Formula & Space group & Case & Method & Remark & Result & experimental value \\
\hline
Al2S2IBr & Cm & - & rev-vdW-DF2 & - & calculated lowest direct band-gap energy E_dir 1.685 eV & - \\
Ge3Si2C & I-4m2 & - & N12-SX & doubtful & calculated lowest direct band-gap energy E_dir 0.329 eV & - \\
Ga3VO7 & R3m & +2% biaxial strain in the (11-20) plane, other dimensions held & sX-LDA & - & calculated lowest direct band-gap energy E_dir 4.928 eV & - \\
InGa2AlAs4 & Amm2 & - & DSH & - & calculated lowest direct band-gap energy E_dir 1.407 eV & - \\
HRhS2 & Pmn21 & +1% biaxial strain in the (010) plane & BEEF-vdW & - & calculated lowest direct band-gap energy E_dir 0.493 eV & - \\
orthorhombic cadmium diphosphide & - & - & DSH & - & calculated lowest direct band-gap energy E_dir 2.452 eV & CdP2 (P43212): band gap 2.06 eV (single crystal, 300 K) \\
CuZn2GaTe4 & I-42m & +1.6% biaxial strain in the (100) plane & HSE & - & calculated lowest direct band-gap energy E_dir 1.555 eV; energy relative to the unstrained structure 3.061 meV/atom; ⟨σ∥⟩ (tension positive) 1.059 GPa & - \\
CsNa2As & R3m & - & revTPSS & doubtful: the gap is so narrow that the bands may be crossed or inverted & calculated lowest direct band-gap energy E_dir 0.128 eV & - \\
Ga2AlP2Sb & I-4m2 & - & HSE & - & calculated lowest direct band-gap energy E_dir 1.316 eV & - \\
AgCdScSe3 & Cm & - & HSE12 & - & calculated lowest direct band-gap energy E_dir 2.526 eV & - \\
NaLiHg2I6 & Cm & - & r²SCAN & - & calculated lowest direct band-gap energy E_dir 1.830 eV & - \\
LiInSi2O6 & C222 & - & HSE & - & calculated lowest direct band-gap energy E_dir 5.602 eV & - \\
Sn2S3Se & Ima2 & -3% biaxial strain in the (001) plane, other dimensions held & HISS & - & calculated lowest direct band-gap energy E_dir 1.611 eV & - \\
MgSiO3 (magnesium metasilicate) & R32 & at 2 GPa & LMBJ & - & calculated lowest direct band-gap energy E_dir 7.399 eV & MgSiO3 (enstatite, Pbca) at ambient pressure: band gap 8.8 eV (300 K, normal-incidence specular reflectance) \\
tetragonal zircon BiVO4 & I41/amd & - & HSE & - & calculated lowest direct band-gap energy E_dir 3.732 eV & - \\
Ba2SrO3 & P-3m1 & - & HSE12 & - & calculated lowest direct band-gap energy E_dir 4.189 eV & - \\
InGaO3 & R3c & +0.75% biaxial strain in the (0001) plane & PBE0 & - & calculated lowest direct band-gap energy E_dir 4.120 eV & unstrained InGaO3 (β-Ga2O3 type, C2/m): band gap 3.3 eV (approximate) \\
SrMg2N2 & P-3m1 & +0.75% uniaxial strain along [1-100] & r²SCAN & - & calculated lowest direct band-gap energy E_dir 2.397 eV & - \\
Al3NP2 & P-4m2 & +3% uniaxial strain along [001], other dimensions held & HSE & - & calculated lowest direct band-gap energy E_dir 1.047 eV & - \\
rock-salt zinc oxide & Fm-3m & +0.75% uniaxial strain along [001] & DD-RSH-CAM & - & calculated lowest direct band-gap energy E_dir 4.565 eV & unstrained ZnO (P63mc): band gap 3.2 eV (bulk) \\
Al2NP & P3m1 & -0.8% biaxial strain in the (11-20) plane & HSEsol & - & calculated lowest direct band-gap energy E_dir 0.260 eV; energy relative to the unstrained structure 1.912 meV/atom; ⟨σ∥⟩ (tension positive) -2.408 GPa & - \\
SrCuTeF & P4/nmm & +1.2% uniaxial strain along [100] & HSE & - & calculated lowest direct band-gap energy E_dir 2.478 eV & - \\
Cs2LiInCl6 & P-3m1 & +1.5% uniaxial strain along [1-100] & TASK & - & calculated lowest direct band-gap energy E_dir 5.322 eV & - \\
ScNiAs & F-43m & - & HSE & - & calculated lowest direct band-gap energy E_dir 1.684 eV; hole eff. mass (directional harmonic avg.) 0.232 m₀ & - \\
orthorhombic silicon disulfide & Ibam & -1.5% uniaxial strain along [100] & TASK & - & calculated lowest direct band-gap energy E_dir 4.662 eV & - \\
RbK3Na2As2 & P3m1 & -2% uniaxial strain along [11-20] & HSE & - & calculated lowest direct band-gap energy E_dir 0.667 eV; energy relative to the unstrained structure 1.267 meV/atom; σ (uniaxial, tension positive) -0.611 GPa & - \\
Ga2SeS & R3m & +0.5% uniaxial strain along [1-100] & DD-RSH-CAM+SOC & - & calculated lowest direct band-gap energy E_dir 2.357 eV & - \\
KNaTiF6 & P312 & - & evGW0@r2SCAN & - & calculated lowest direct band-gap energy E_dir 11.13 eV & - \\
Ge2SnS2Te & P3m1 & - & HSE & - & calculated lowest direct band-gap energy E_dir 0.830 eV & - \\
BaMgCu2P2 & P-3m1 & - & mTASK & doubtful: the gap is so narrow that the bands may be crossed or inverted & calculated lowest direct band-gap energy E_dir 1.200 eV & - \\
Cd2P2O7 & C2/m & - & r2SCANh & - & calculated lowest direct band-gap energy E_dir 5.294 eV & - \\
NaBaSb & F-43m & - & PBEsol+D3(BJ) & - & calculated lowest direct band-gap energy E_dir 1.490 eV & - \\